Relaxed structures from a DFT study of interstitial Cr in CdS (P63mc)

They can include metastable forms and reference structures, such as a clean host or a free molecule. Learned potentials proposed many of the starting structures, and made any amorphous part.

A periodic cell (Cd24CrS24, charge +2, atomic moments summing to 3.4 μB), relaxed in r2SCAN+rVV10:
49
Lattice="8.2872 0 -6.7361 -4.1436 7.1769 -6.7361 4.1436 7.1769 6.7361" pbc="T T T"
Cr 4.232 7.135 -12.478
Cd 4.227 4.694 -10.04
S 6.204 8.46 -7.564
S 4.195 4.768 -7.546
S 1.923 8.374 -7.545
Cd 8.104 2.693 -6.92
Cd 2.181 6.017 -6.697
Cd 6.184 6.081 -6.722
Cd 4.051 9.474 -6.733
Cd 8.252 9.7 -6.72
Cd -0.147 9.551 -6.628
S 8.29 2.145 -4.366
S 6.472 13.278 -4.404
S -2.057 5.992 -4.284
S 6.217 5.907 -4.21
S 2.108 6.056 -4.186
S 8.261 9.547 -4.204
S 4.221 9.554 -4.222
S 4.043 2.388 -4.125
S 0.05 9.652 -4.108
Cd 8.288 4.677 -3.502
Cd 4.292 11.953 -3.519
Cd 0.067 4.813 -3.426
Cd 10.321 8.352 -3.395
Cd 6.11 1.239 -3.312
Cd 4.126 4.791 -3.324
Cd 6.241 8.292 -3.344
Cd -1.95 8.377 -3.321
Cd 2.134 8.437 -3.317
Cd 0.081 12.042 -3.269
Cd 2.002 1.174 -3.235
S 8.099 4.639 -0.959
S 4.436 11.828 -0.981
S 0.005 5.007 -0.897
S 4.049 4.733 -0.793
S 6.225 8.281 -0.815
S 10.29 8.389 -0.834
S 2.038 8.479 -0.786
S 0.024 12.211 -0.664
S 1.842 1.068 -0.611
Cd 10.033 5.93 -0.227
Cd 2.47 12.934 -0.11
Cd 6.116 5.911 0.04
Cd 4.194 9.485 0.042
Cd 2.103 6.091 0.051
Cd 8.206 9.563 0.072
S 2.096 5.927 2.59
S 6.32 5.993 2.586
S 4.128 9.57 2.587

A periodic cell (Cd24CrS24, charge +2, atomic moments summing to 3.4 μB), relaxed in r2SCAN+rVV10 with forces of up to 0.15 eV/Å left:
49
Lattice="8.2872 0 -6.7361 -4.1436 7.1769 -6.7361 4.1436 7.1769 6.7361" pbc="T T T"
Cr 4.268 7.281 -12.362
Cd 4.228 4.697 -10.024
S 6.193 8.455 -7.552
S 4.201 4.732 -7.528
S 1.971 8.386 -7.544
Cd 8.166 2.8 -6.884
Cd 2.197 6.023 -6.703
Cd 6.158 6.084 -6.705
Cd -0.124 9.535 -6.673
Cd 4.067 9.536 -6.732
Cd 8.294 9.6 -6.714
Cd 4.141 2.343 -6.643
S 6.529 13.346 -4.372
S 8.296 2.346 -4.307
S -2.151 6.089 -4.344
S 6.196 5.971 -4.191
S 2.104 6.091 -4.195
S 8.321 9.548 -4.182
S 0.071 9.618 -4.162
S 4.247 9.634 -4.22
S 4.048 2.416 -4.106
Cd 0.027 4.896 -3.472
Cd 4.292 12.028 -3.495
Cd 8.293 4.809 -3.444
Cd 0.089 12.005 -3.361
Cd 6.147 1.328 -3.302
Cd 4.116 4.826 -3.317
Cd 6.255 8.355 -3.342
Cd 10.376 8.371 -3.312
Cd -1.971 8.471 -3.304
Cd 2.175 8.474 -3.331
Cd 1.985 1.225 -3.234
S 4.408 11.89 -0.959
S 8.148 4.718 -0.908
S -0.006 5.086 -0.94
S 4.084 4.74 -0.786
S 6.259 8.332 -0.812
S 2.107 8.468 -0.806
S 0.035 12.024 -0.798
S 10.425 8.356 -0.735
S 1.833 1.104 -0.593
Cd 10.191 5.85 -0.195
Cd 2.343 12.918 -0.193
Cd 6.139 5.963 0.037
Cd 2.128 6.093 0.041
Cd 4.224 9.534 0.043
S 2.121 5.984 2.578
S 6.319 6.049 2.586
S 4.123 9.643 2.591
